Computed values

[GGA-PBEsol] trigonal MoNNb (P3m1): density = 8.808 g/cm³, mean distance to the nearest neighbour = 2.111 Å, lattice constant a = 3.082 Å, lattice constant c = 4.649 Å, mean distance from the Nb site to its 3 nearest neighbours = 2.142 Å
[GGA-PBEsol] cubic AlInLa6N2 (Fm-3m): density = 6.484 g/cm³, mean distance to the nearest neighbour = 2.732 Å, lattice constant a = 10.09 Å, mean distance from In to its 12 nearest neighbours = 3.568 Å, mean distance from Al to its 12 nearest neighbours = 3.568 Å
[GGA-PBEsol] tetragonal LaP2Sc (P4/mmm): density = 4.486 g/cm³, mean distance to the nearest neighbour = 2.818 Å, mean distance from La to its 6 nearest neighbours = 2.833 Å, mean distance from Sc to its 6 nearest neighbours = 2.833 Å
[GGA-PBEsol] rock-salt burnt lime (Fm-3m), (001) biaxial strain, ε = +2.4%: density = 3.299 g/cm³, mean distance to the nearest neighbour = 2.360 Å, shortest distance from O to its first shell of neighbours = 2.360 Å, longest distance from O to its first shell of neighbours = 2.445 Å, strain normal to the (001) plane = -1.164 % [experiment: unstrained CaO (Fm-3m): density 3.35 g/cm³ (theoretical (fully dense))]
[GGA-PBEsol] B2 ruthenium monoaluminide: density = 8.065 g/cm³, mean distance to the nearest neighbour = 2.578 Å, lattice constant a = 2.976 Å, mean distance from the Ru site to its 8 nearest neighbours = 2.578 Å [experiment: density 7.95 g/cm³ (B2), a = 2.992 Å (quoted from Fleischer et al.)]
[GGA-PBEsol] rock-salt CdTe (Fm-3m): density = 7.363 g/cm³, mean distance to the nearest neighbour = 3.002 Å, lattice constant a = 6.005 Å, shortest distance from Cd to another atom = 3.002 Å [experiment: CdTe (F-43m): density 5.86 g/cm³ (300 K)]
[GGA-PBEsol] cubic Ag3AuMg4 (Im-3m): density = 7.317 g/cm³, mean distance to the nearest neighbour = 2.834 Å, lattice constant a = 6.545 Å, mean distance from Ag to its 8 nearest neighbours = 2.834 Å, mean distance from Au to its 8 nearest neighbours = 2.834 Å
[r²SCAN] rhombohedral PtRh (R-3m): density = 16.99 g/cm³, mean distance to the nearest neighbour = 2.735 Å, lattice constant a = 2.748 Å, lattice constant c = 13.37 Å, mean distance from the Rh site to its 12 nearest neighbours = 2.741 Å
[GGA-PBEsol] B2 MoW (Pm-3m): density = 14.99 g/cm³, mean distance to the nearest neighbour = 2.720 Å, lattice constant a = 3.141 Å, mean distance from the W site to its 8 nearest neighbours = 2.720 Å
[GGA-PBEsol] cubic Br4KLi3 (Pm-3m): density = 3.165 g/cm³, mean distance to the nearest neighbour = 2.920 Å, lattice constant a = 5.839 Å, mean distance from Li to its 6 nearest neighbours = 2.920 Å, mean distance from K to its 6 nearest neighbours = 2.920 Å
[GGA-PBEsol] rhombohedral AlB6Ta2 (R-3m): density = 9.464 g/cm³, mean distance to the nearest neighbour = 1.951 Å, lattice constant a = 5.233 Å, lattice constant c = 10.07 Å, mean distance from Al to its 12 nearest neighbours = 2.416 Å, mean distance from Ta to its 12 nearest neighbours = 2.423 Å
[GGA-PBEsol] Cs2AgInCl6 double perovskite (Fm-3m): density = 4.162 g/cm³, mean distance to the nearest neighbour = 2.773 Å, lattice constant a = 10.38 Å, mean distance from the In site to its 6 nearest neighbours = 2.532 Å [experiment: a = 10.481 Å (cubic double perovskite (elpasolite), powder XRD)]
[GGA-PBEsol] cubic CSc3Zn (Pm-3m): density = 3.969 g/cm³, mean distance to the nearest neighbour = 2.416 Å, lattice constant a = 4.461 Å, mean distance from the Zn site to its 12 nearest neighbours = 3.155 Å
[GGA-PBEsol] TiNi2Sn (Fm-3m): density = 8.561 g/cm³, mean distance to the nearest neighbour = 2.615 Å, lattice constant a = 6.040 Å, mean distance from the Ti site to its 8 nearest neighbours = 2.615 Å [experiment: density 8.35 g/cm³ (AlCu2Mn type, powder, X-ray density), a = 6.089 Å (AlCu2Mn type, powder)]
[GGA-PBEsol] rock-salt columbium carbide (Fm-3m): density = 7.908 g/cm³, mean distance to the nearest neighbour = 2.225 Å, lattice constant a = 4.450 Å, mean distance from Nb to its 6 nearest neighbours = 2.225 Å [experiment: density 7.788 g/cm³, a = 4.471 Å (before irradiation)]
[GGA-PBEsol] cubic AuMg4Rh3 (Im-3m): density = 8.284 g/cm³, mean distance to the nearest neighbour = 2.697 Å, lattice constant a = 6.229 Å, mean distance from Rh to its 8 nearest neighbours = 2.697 Å, mean distance from Au to its 8 nearest neighbours = 2.697 Å
[GGA-PBEsol] cubic As3Fe4Nb4Sb (P-43m): density = 8.434 g/cm³, mean distance to the nearest neighbour = 2.456 Å, lattice constant a = 5.702 Å, mean distance from Sb to its 4 nearest neighbours = 2.509 Å, mean distance from As to its 4 nearest neighbours = 2.456 Å
[GGA-PBEsol] cubic K2Te (dipotassium telluride) (Fm-3m), (001) biaxial strain, ε = +1%: density = 2.562 g/cm³, mean distance to the nearest neighbour = 3.512 Å, shortest distance from Te to its first shell of neighbours = 3.512 Å, longest distance from Te to its first shell of neighbours = 3.512 Å, strain normal to the (001) plane = -0.811 % [experiment: unstrained K2Te (fluorite, Fm-3m): density 2.52 g/cm³ (pycnometric)]
[GGA-PBEsol] B2 MgY (Pm-3m), +2.4% uniaxial strain along [110]: density = 3.502 g/cm³, mean distance to the nearest neighbour = 3.250 Å, shortest distance from Mg to its first shell of neighbours = 3.250 Å, longest distance from Mg to its first shell of neighbours = 3.286 Å, mean transverse strain = -0.604 %
[GGA-PBEsol] A15 GaMo3: density = 10.00 g/cm³, mean distance to the nearest neighbour = 2.530 Å, lattice constant a = 4.915 Å, mean distance from the Ga site to its 12 nearest neighbours = 2.747 Å [experiment: a = 4.938 Å (2 K, diffraction)]
[GGA-PBEsol] hexagonal AlCTiW (P63mc): density = 8.546 g/cm³, mean distance to the nearest neighbour = 2.262 Å, lattice constant a = 2.994 Å, lattice constant c = 13.55 Å, mean distance from the Ti site to its 3 nearest neighbours = 2.076 Å
[GGA-PBEsol] Li3Sb (Fm-3m): density = 3.461 g/cm³, mean distance to the nearest neighbour = 2.811 Å, lattice constant a = 6.492 Å, mean distance from the Li site to its 8 nearest neighbours = 2.811 Å [experiment: density 3.29 g/cm³ (β), a = 6.572 Å (powder)]
[GGA-PBEsol] TiAl3-type Ga3Nb: density = 8.119 g/cm³, mean distance to the nearest neighbour = 2.668 Å, lattice constant a = 3.774 Å, lattice constant c = 8.677 Å, mean distance from the Ga site to its 12 nearest neighbours = 2.806 Å [experiment: a = 3.78, c = 8.71 Å (D022)]
[GGA-PBEsol] LaIn3 (Pm-3m): density = 7.714 g/cm³, mean distance to the nearest neighbour = 3.326 Å, lattice constant a = 4.703 Å, mean distance from the La site to its 12 nearest neighbours = 3.326 Å [experiment: a = 4.732 Å]